Simulation summary

Within r2SCANh, orthorhombic CoP is found to have an a of 5.010 angstrom, a b of 3.229 angstrom and a lattice constant c of 5.509 angstrom. In experiments on it, a = 5.076, b = 3.281, c = 5.599 Å (diffraction, on the paper's own axes). N$_6$Sr (space group Fddd) was studied in revPBE+D3, where its a equals 6.221 angstrom, its b equals 11.633 angstrom and its lattice constant c equals 11.867 angstrom. Experiment gives it a = 6.12, b = 11.546, c = 11.826 Å (single crystal, single-crystal X-ray diffraction, on the paper's own axes).